Computed values

According to PET-OMAD-S (machine-learned potential), PbMg2SeTe2 (#44) has an average volume per atom of 34.8 Å³ per atom.

According to PET-MAD-S 1.6 (machine-learned potential), TaWCN (#31) has a formation enthalpy of -0.66 eV per atom.

According to PBEsol, MgZn5O6 (P3m1) has an average volume per atom of 11.8 Å³ per atom.

At the PBEsol level, Cu2Cd3P10 (R3m) (-0.5% uniaxial strain along [1-100]) shows a hole effective mass mh* harmonically averaged over directions of 0.311 m₀, an energy difference ΔE with respect to the unstrained lattice of 0.201 meV per atom and a uniaxial stress (tension positive) of -0.642 GPa.

At the MACE-MPA-0 (machine-learned potential) level, the chromium rhenium silicide Cr3ReSi4 (#146) shows a compression modulus of 214 GPa.

According to HSE06, ordered Hf0.75Zr0.25Se2 (#12) (+1% biaxial strain in the (100) plane) has a theoretical smallest direct gap of 1.306 eV.

At the PBEsol level, cristobalite-type GeO2 (#92) (remark: doubtful) shows a length of lattice vector c of 7.185 angstrom. In the lab, it shows a = 4.99, c = 7.06 Å (α-cristobalite type).

At the MACE-MPA-0 (machine-learned potential) level, Sr2HfRuO6 (C2/m) (-1% biaxial strain in the (001) plane) shows an average volume per atom of 13.1 Å³ per atom.

At the PBE level, In3Li5O4 (Pm) shows a ρ of 3.953 g/cc, an average nearest-neighbor distance of 1.932 angstrom, an a-axis lattice constant of 5.572 angstrom, a cell parameter along the b axis of 6.288 angstrom, a length of lattice vector c of 5.998 angstrom and a β angle of the conventional unit cell of 117.6 deg.

At the HSE06@PBE level, BC2N (#17) (+2% uniaxial strain along [001]) shows a theoretical electronic band gap of 3.52 eV. Experimentally, unstrained BC2N (phase not stated) has a band gap of 2.0 eV.

According to LDA, beta-SnTe has an average volume per atom of 30.5 Å³ per atom. Experiment gives it a volume of 31.45 Å³/atom (diffraction).

At the PBE level, SiC (#194) shows an electronic density of states near the Fermi level (within about 0.2 eV) of 0.119 states/eV per atom and an energy relative to the P63mc phase of 785.0 meV per atom.

According to PBEsol, LaFeIn2 (Cmmm) has a net magnetic moment μ of 0.51 Bohr magnetons per atom.

According to PBEsol, a two-dimensional crystal of WSeTe (+3% biaxial strain in its plane) (remark: doubtful) has an ionization energy of 4.77 eV.

According to PET-MAD-S 1.6+D3(BJ) (machine-learned potential), Ga3PAs2 (#156) has a formation enthalpy of -0.46 eV per atom.

At the r2SCAN+D4 level, β-Si3N4 (#176) shows an average volume per atom of 10.3 Å³ per atom. When it is measured, the volume is 10.39 Å³/atom (200 K, diffraction).

According to GW (G0W0 from PBE), h-BN (#194) (at 3 GPa) has a theoretical electronic band gap of 4.78 eV. Measurements on BN (hexagonal, P63/mmc) at ambient pressure find a band gap of 5.9 eV (direct).

According to PBEsol, Cs4HfGeCl12 (#166) has an arithmetic mean of the Voigt and Reuss shear moduli of 6.00 GPa, an E_VRH of 15.27 GPa, an elastic modulus C11 of 19.93 GPa, an elastic modulus C12 of 7.23 GPa and an elastic modulus C13 of 6.40 GPa.

According to PBE, GeSiC (#156) (remark: doubtful: it includes the strain energy of another functional's geometry) has a formation enthalpy of 0.40 eV per atom.

According to PBE, Ru6BSi2 (P-62m) has a ρ of 9.889 g/cc, an average nearest-neighbor distance of 2.350 angstrom, an a-axis lattice constant of 6.818 angstrom, a length of lattice vector c of 2.809 angstrom and a mean first-shell distance at the Ru site of 2.629 angstrom.

According to r2SCAN+rVV10, TiMo3S4Se4 (#25) (+2% biaxial strain in the (010) plane) has an average volume per atom of 20.2 Å³ per atom.

At the LDA level, Nb2Mo2SSe7 (#156) (+1% biaxial strain in the (0001) plane) (remark: doubtful) shows an electronic density of states near the Fermi level (within about 0.4 eV) of 0.385 states/eV per atom.

According to vdW-DF-C09, Cs2BaSnI6 (P4/m) (+0.5% biaxial strain in the (001) plane) has a theoretical electronic band gap of 1.52 eV.

At the r2SCAN level, intermetallic HfFe2 (#227) (spins ferromagnetic) (remark: doubtful: it includes the strain energy of another functional's geometry) shows a formation enthalpy of -0.23 eV per atom.